Simulation summary

1. orthorhombic TaW₂ intermetallic (#69), (0 0 1) surface, d_slab = 20.4 Å: PBE workfunction 4.82 eV
2. (1 0 0)-oriented tetragonal Si₃C₂Ge surface (#119), d_slab = 9.8 Å: PBE (remark: doubtful: the k-mesh, or the interpolation on it, may be too coarse) workfunction 4.58 eV
3. RuNiSi2 (Pmn21), (100) surface, 6.0 Å film: r²SCAN+rVV10 workfunction 4.80 eV
4. (112̄0)-oriented hexagonal CrMo₃C₂N₂ surface (#187), d_slab = 4.2 Å: PBEsol (remark: doubtful) workfunction 4.15 eV
5. (112̄0)-oriented rhombohedral InBAsBi surface (#160), d_slab = 6.2 Å: r²SCAN workfunction 4.68 eV
6. Zr, film with its surfaces parallel to the (0001) planes, about 13 Å thick, with titanium in place of the outermost zirconium: PBEsol workfunction 3.99 eV
7. Bi, film with its surfaces parallel to the (112̄0) planes, with a thickness of about 9 Å: PBEsol workfunction 4.06 eV
8. cubic AgSe (silver selenide) (#216), (1 1 0) surface, d_slab = 10.3 Å: PBEsol workfunction 5.81 eV
9. osbornite (TiN), (0 0 1) surface, d_slab = 12.6 Å: PBEsol workfunction 2.96 eV; vs expt.: TiN (Fm-3m): work function = 3.74 eV (approximate value)
10. monoclinic CoGe (C2/m), (100) surface, 11.6 Å film: LDA workfunction 4.30 eV
11. B20 NiSi (P213), (001) surface, 4.5 Å film: r²SCAN workfunction 4.80 eV; vs expt.: NiSi (Pnma): work function = 4.84 eV (approximate value)
12. CoFe intermetallic, film with its surfaces parallel to the (010) planes, film thickness ~8 Å, {110}-oriented with respect to the parent cubic axes, Ru in place of the outermost Fe: optB86b-vdW workfunction 5.27 eV
13. TiAlAs (Fdd2), (010) surface, 4.4 Å film: r²SCAN+rVV10 workfunction 4.00 eV
14. (1 1 0)-oriented beta-NiAl surface, d_slab = 12.1 Å: PBE workfunction 4.76 eV; vs expt.: work function = 4.8 eV (single crystal, (110) face)
15. Ta3Mo2 (Fmmm), (010) surface, 9.2 Å film: r²SCAN+rVV10 workfunction 4.88 eV
16. Cu₂Al₃ intermetallic, film with its surfaces parallel to the (0001) planes, about 10 Å thick, with tin in place of the outermost aluminum: PBE workfunction 4.16 eV
17. monoclinic HfSnSe₂Te₂ (#6), two-dimensional crystal, 2L: SCAN (remark: doubtful) workfunction 5.16 eV
18. cubic VCoSi (vanadium cobalt silicide) (#216), (1 1 0) surface, d_slab = 9.5 Å: PBEsol workfunction 4.53 eV
19. CoPtSi₂ (cobalt platinum silicide), film with its surfaces parallel to the (010) planes, thickness t ≈ 12 Å (ordered-cell indices), Ni substitution at the outermost Pt sites: r²SCAN workfunction 4.52 eV
20. tetragonal HfTiC₂ (hafnium titanium carbide) (#123), (1 1 0) surface, d_slab = 8.9 Å: PBEsol workfunction 4.11 eV
21. (112̄0)-oriented trigonal TaNbCN surface (#156), d_slab = 7.5 Å: PBE workfunction 4.19 eV
22. orthorhombic TiVGe₄ (titanium vanadium germanide) (#22), (1 1 0) surface, d_slab = 4.2 Å: r²SCAN workfunction 4.53 eV
23. (112̄0)-oriented L11 CoPt surface, d_slab = 8.1 Å: PBE workfunction 4.85 eV
24. ZnIn₂S₄ (zinc indium sulfide), neutral zinc monovacancy in a sheet, supercell of 28 atoms: PBE (remark: doubtful) workfunction 6.82 eV